DFT results

## magnesium metasilicate in R3c, rhombohedral, +1.5% uniaxial strain along [0001]
HSE06@PBE results
calculated electronic band gap: 6.8 eV
experiment: unstrained MgSiO3 (enstatite, Pbca): band gap = 8.8 eV (300 K, normal-incidence specular reflectance)

## α-trilithium nitride, +1% biaxial strain in the (0001) plane
GW (G0W0 from PBE) results
calculated electronic band gap: 1.8 eV
experiment: unstrained Li3N (P6/mmm): band gap = 2.2 eV (300 K)

## ordered Sc<sub>0.5</sub>In<sub>0.5</sub>N in P4/mmm, tetragonal, +1% uniaxial strain along [110]
DFT-LDA results
remark: without LO-TO splitting
highest Γ-point phonon frequency: 532 cm-1

## BIn<sub>2</sub>PSb<sub>2</sub> in Imm2, orthorhombic
GGA-PBE results
remark: doubtful
DOS within ~0.2 eV of E<sub>F</sub>: 0.145 states/eV per atom

## MgZnSn2O6 in R3, +2.4% biaxial strain in the (0001) plane
PBE+D3(BJ) results
cell volume per atom: 12 Å³/atom

## strontium metaniobate in P4/mmm, tetragonal
GGA-PBEsol results
remark: doubtful
electron effective mass m*: 0.39 mₑ

## Cs2S in P63/mmc
MACE-MPA-0 (machine-learned potential) results
cell volume per atom: 40 Å³/atom
experiment: Cs2S (Pnma): volume = 39.93 Å³/atom (diffraction)

## Be<sub>12</sub>V in I4/mmm, tetragonal
r²SCAN+rVV10 results
remark: doubtful: it includes the strain energy of another functional's geometry
ΔH<sub>f</sub>: -0.1 eV/atom

## trigonal elemental selenium
LAK results
electron effective mass m*: 0.25 mₑ

## AgCoCuIn in F-43m, cubic, at 10 GPa
GGA-PBEsol results
unit cell dimension a: 6.026 Å
theoretical density: 10.48 g/cc
mean distance to the closest neighbouring atom: 2.609 Å
mean In-site bond distance (CN = 8): 2.609 Å

## NiPt in R-3m, rhombohedral
GGA-PBE results
DOS within ~0.2 eV of E<sub>F</sub>: 1.471 states/eV per atom
average v<sub>F</sub>: 3.256 10⁵ m/s
spin polarisation near the Fermi level: -66.09 %
highest spin moment of any atom: 0.778 μB
experiment: Ni0.5Pt0.5 (alloy, Fm-3m): ordered moment = 0.28 μB (for Ni, magnetic diffuse neutron scattering)

## B<sub>2</sub>Gd<sub>3</sub>Rh<sub>5</sub> in P4/mbm, tetragonal
PBE+U results
highest spin moment of any atom: 6.920 μB

## H2CoO2 in P-3m1
rev-vdW-DF2 results
magnetization M: 0.6 μ_B/atom

## ordered TiSi<sub>0.5</sub>Ge<sub>1.5</sub> in C2, monoclinic
MACE-MPA-0 (machine-learned potential) results
cell volume per atom: 16 Å³/atom

## YIn3N4 in Cmmm
HSE results
calculated E<sub>g</sub>^dir: 0.553 eV

## Pb2SeS in P-4m2
r²SCAN results
electron effective mass m*: 0.44 mₑ